Computed values

Compound	Space group	Case	Functional	Remark	Result	expt.
double perovskite La2MgTiO6	-	-	hybrid DFT (HSE06)	-	mean atomic volume 12.2 Å3/atom	volume 12.10 Å³/atom (diffraction)
SiC	No. 164	(01-18)-oriented surface	DFT (r2SCAN)	perhaps lowered by a distortion	γ_surf 3.27 J/m2	SiC (phase not stated): mean surface energy 2.8 J/m² (ceramic)
ordered Ge0.125Si0.875C	No. 186	-	HSE06+D3	-	calculated E_g^SOC 3.08 eV; theoretical density 3.70 g/cc; energy above the lowest-energy combination of other phases 44 meV/atom	-
MnGa15As15Se	No. 8	-	DFT (r2SCAN)	-	K_0 70 GPa	-
Hg2CdS3	No. 36	-	r2SCAN+rVV10	-	donor level depth E_C − E_D (hydrogenic model) 3.4 meV; donor Bohr radius 136.6 Å; static relative permittivity ε_r screening a point charge 15.3	-
Ir3Sn2Bi2	No. 164	-	DFT (r2SCAN)	-	ΔH_f -0.07 eV atom⁻¹	-
NiPd4	No. 139	-	DFT (r2SCAN)	-	ΔH_f -0.02 eV atom⁻¹	-
Ti3TaO2	No. 187	(10-12)-oriented surface	DFT (r2SCAN)	-	γ_surf 2.02 J/m2	-
AlGeAsO6	No. 102	-	DFT (r2SCAN)	-	theoretical density 5.52 g/cc; energy above the lowest-energy combination of other phases 3 meV/atom; atomisation energy per atom 5.10 eV atom⁻¹	-
LaGe3	No. 166	-	DFT (r2SCAN)	-	magnetic moment per atom 0.00 Bohr magnetons per atom	-
ZrV2O7	No. 205	Mo_{V} center	the study of a defect in HSE06 (with r2SCAN's lattice and size correction)	-	HSE06 depth of the defect's deepest level from the nearer band edge 0.48 eV; impurity donor depth below the bottom of the conduction band with the HSE06 hybrid functional 0.48 eV	-
Cu2NS4	No. 10	(001)-oriented surface	r2SCAN+rVV10	-	workfunction 4.15 eV	-
LaTmO2Te	No. 107	-	DFT (r2SCAN)	4f levels left out	calculated band gap E_g 1.91 eV	-
Cr9Si2O15(CH3)2(BO3)	No. 147	-	r2SCAN+U+rVV10	-	ΔH_f -1.98 eV atom⁻¹	-
Mo2NiRu	Pmmn	neutral Ni vacancy	DFT (r2SCAN)	-	net moment change per monovacancy (ΔM_vac) 0.00 μ_B	-
HfRu2Ta3O12	No. 35	-	DFT (r2SCAN)	-	largest atomic magnetic moment 0.49 μ_B; μ_0M 0.06 T; spin polarization ratio at the Fermi energy (absolute value) 100 %; energy advantage of parallel spin alignment over the best alternative arrangement 8 meV per magnetic atom	-